DFT results

compound, space group, system, method, remark, result, experiment
4Hc-TaSe₂, -, biaxially strained by +1% in the (0001) plane, r2SCAN+D3(BJ), -, lattice parameter a 3.485 Å; lattice parameter c 25.59 Å; mass per unit volume 8.365 g/cc; average distance from each atom to its closest neighbor 2.602 Å; minimum first-shell distance around Ta 2.600 Å; longest Ta–X distance (X = first-shell neighbor) 2.604 Å, "unstrained TaSe2 (2H, P63/mmc): density 8.669 g/cm³; unstrained TaSe2 (4Hc, P63mc): a = 3.436, c = 25.532 Å"
Sc₇Ni₂Te₂, "Imm2, no. 44", uniaxial strain ε = +3% along [100], MGGAC, -, density of states N(E) averaged over approximately EF ± 0.4 eV 0.778 states/eV per atom, -
ZrTiIr₆, "Fm3̄m, no. 225", uniaxial strain ε = +1.6% along [001], TM, -, volume 14.8 A^3/atom, -
Ag2PbS3, Cmc21, -, HSE06, -, calculated band gap 0.26 eV, -
Hf₄TiSe₈Te₂, "P3m1, no. 156", -, rev-vdW-DF2, -, volume 25.1 A^3/atom, -
WO₃, "P4̄2₁m, no. 113", uniaxial strain ε = -0.8% along [001], r2SCAN, -, strain energy 0.395 meV/atom; uniaxial normal stress (compression negative) -0.928 GPa, -
wurtz-stannite AgCd₂GaS₄, -, uniaxial strain ε = -1.2% along [001], HSE12s, -, calculated direct band gap 2.405 eV, "unstrained AgCd2GaS4 (Pmn21): band gap 2.28 eV (single crystal, 297 K, optical absorption edge)"
CsRbPtH₄, "I4̄m2, no. 119", uniaxial strain ε = +1% along [100], r2SCAN, -, volume 22.8 A^3/atom, -
Li₈TiSnO₈, "Amm2, no. 38", -, PBEsol, -, volume 10.2 A^3/atom, -
Ti₄NiAg, "P4/mmm, no. 123", biaxially strained by -2% in the (110) plane, LDA, -, calculated band gap 0.00 eV, -
NbMnGaC, "P6̄m2, no. 187", -, PET-OMat-S (machine-learned potential), -, volume 13.0 A^3/atom, -
Ba₄Pd₄Li₃CuZn₄, "R3m, no. 160", -, r2SCAN, -, density of states N(E) averaged over approximately EF ± 0.4 eV 0.498 states/eV per atom; GH 14.97 GPa; Hill Young's modulus EH 40.12 GPa; stiffness matrix element C11 79.51 GPa; stiffness matrix element C12 42.41 GPa; stiffness matrix element C13 21.50 GPa, -
Cs₂HfF₄Cl₂, "C2/m, no. 12", -, TM, doubtful: it relaxed to a cell whose proportions differ from the given one's by over 8%, volume 23.1 A^3/atom, -
YHfNi₂, "P4/mmm, no. 123", -, PBEsol, -, density of states N(E) averaged over approximately EF ± 0.2 eV 0.850 states/eV per atom; average band velocity magnitude at EF 3.804 10⁵ m/s, -
Pd8Mn, I4/mmm, spins ferromagnetic, HSE06, -, magnetic moment 0.82 μB/atom, -
Sn₆Ge₇Pb₃, "Pm, no. 6", -, r2SCAN, -, volume 30.8 A^3/atom, -
TaRh, "P4/nmm, no. 129", -, vdW-DF3-opt1, -, volume 15.9 A^3/atom, -
C₁₆H₆Cl₂N₄, "P2₁/c, no. 14", -, rVV10, -, effective mass of electrons 2.29 m0, -
Co₃CuAl₃, "R3m, no. 160", -, GAM, -, density of states N(E) averaged over approximately EF ± 0.2 eV 0.692 states/eV per atom; spin polarisation in the vicinity of the Fermi level -54.59 %; highest spin moment of any atom 1.894 μ_B, -
Cd₇S₂Se₂Te₃, "R3m, no. 160", -, PET-OMat-S+D3(BJ) (machine-learned potential), -, enthalpy of formation -0.47 eV per atom, -
Rh₂Pt₇, "Fmmm, no. 69", lattice fixed to that of Co₂Pt₇, PET-OMat-S (machine-learned potential), -, GH 75.12 GPa; Hill Young's modulus EH 207.2 GPa; Hill-averaged Poisson ratio 0.379; vL (polycrystal) 4.431 km s⁻¹; polycrystalline transverse sound velocity 1.953 km s⁻¹; ΘD (elastic) 267.8 K, -
SrMg3PbN4, P-1, P1 order with 27% unlike pairs, PBEsol, doubtful: it relaxed to a cell whose proportions differ from the given one's by over 8%, directional harmonic mean hole mass ⟨1/mh*⟩⁻¹ 0.480 m0; energy difference ΔE with respect to the Cm arrangement having 46% dissimilar-atom pairs -6.340 meV/atom, -
AgPt₄Zn₃, "I4/mmm, no. 139", -, r2SCAN, -, volume 14.7 A^3/atom, -
Na₄Li₄HfTiO₈, "P1̄, no. 2", -, vdW-DF2, -, calculated direct band gap 2.818 eV, -
Cs2TlRhCl6, Fm-3m, -, HLE17, -, calculated direct band gap 2.022 eV, -
C₄H₁₂AuN₂O₆, "C2/c, no. 15", lattice fixed to that of C₄H₁₂CuN₂O₆, HSE06+D3(BJ), doubtful: the cell isn't fully relaxed, density of states N(E) averaged over approximately EF ± 0.4 eV 0.110 states/eV per atom, -
L12 Fe₃Ge, -, parallel spins, AM05, -, magnetic moment 1.55 μB/atom, "Fe3Ge (cubic, Pm-3m): saturation moment per atom 1.65 μB"
TiWN, "P4/nmm, no. 129", -, r2SCAN, -, density of states N(E) averaged over approximately EF ± 0.2 eV 0.605 states/eV per atom; GH 135.3 GPa; Hill Young's modulus EH 347.8 GPa; stiffness matrix element C11 435.2 GPa; stiffness matrix element C12 104.0 GPa; stiffness matrix element C13 219.9 GPa, -
BaZnO2, P3121, -1.6% biaxial strain in the (10-10) plane, PBEsol, doubtful, directional harmonic mean hole mass ⟨1/mh*⟩⁻¹ 2.712 m0, -
Ruddlesden-Popper Ba₂ZrO₄, "I4/mmm, no. 139", +3% axial strain along [001] at fixed cross-section, OFR2, -, median of the optical transition energies 7.939 eV; strain energy 8.089 meV/atom; uniaxial normal stress (compression negative) 5.214 GPa, -
La₆InPb₂, "P6̄2m, no. 189", -, HSE06, -, enthalpy of formation -0.56 eV per atom, -
MgHfNi4, F-43m, -2.4% biaxial strain in the (001) plane, r2SCAN, -, mass per unit volume 9.577 g/cc; average distance from each atom to its closest neighbor 2.465 Å; minimum first-shell distance around Mg 2.750 Å; longest Mg–X distance (X = first-shell neighbor) 2.912 Å; perpendicular strain ε⊥ along the (001) normal 2.656 %, -